Computed values

Compound & Symmetry & Case & Method & Remark & Highest-frequency Γ mode without LO–TO splitting [cm⁻¹] & experiment \\
\hline
cubic TiV2Ru & No. 216 & - & HSE & without LO-TO splitting & 291 & - \\
rhombohedral NaRb2TlF6 & No. 148 & biaxial ε∥ = -1.5%, (0001) plane & r²SCAN & without LO-TO splitting & 497 & - \\
trigonal LaScCu2O4 & No. 164 & - & r²SCAN & without LO-TO splitting & 720 & - \\
SiGe13 & I-4m2 & - & r²SCAN & without LO-TO splitting & 397 & - \\
tetragonal V7Cr & No. 139 & - & r²SCAN & without LO-TO splitting & 285 & - \\
monoclinic ordered Cd0.75Zn0.25S0.75Te0.25 & No. 6 & biaxial ε∥ = +0.5%, (010) plane & r²SCAN & without LO-TO splitting & 295 & - \\
CaGe & Cmcm & +3% biaxial strain in the (001) plane, other dimensions held & MACE-MPA-0 (machine-learned potential) & without LO-TO splitting & 191 & - \\
monoclinic PbCd2ZnSe4 & No. 6 & biaxial ε∥ = +1.2%, (001) plane & HSE & without LO-TO splitting & 208 & - \\
tetragonal ordered Ta0.75Nb0.25W & No. 123 & - & PET-OMAD-S (machine-learned potential) & without LO-TO splitting & 225 & - \\
trigonal GaAl2AsSb2 & No. 156 & - & PET-OMat-S (machine-learned potential) & without LO-TO splitting & 349 & - \\
Sr3SSe2 & Immm & - & PBEsol+D3(BJ) & without LO-TO splitting & 216 & - \\
hexagonal barium silicide & No. 191 & - & DFT-LDA & without LO-TO splitting & 444 & BaSi2 (orthorhombic, Pnma): highest zone-centre phonon = 486 cm⁻¹ (film, Raman microscopy) \\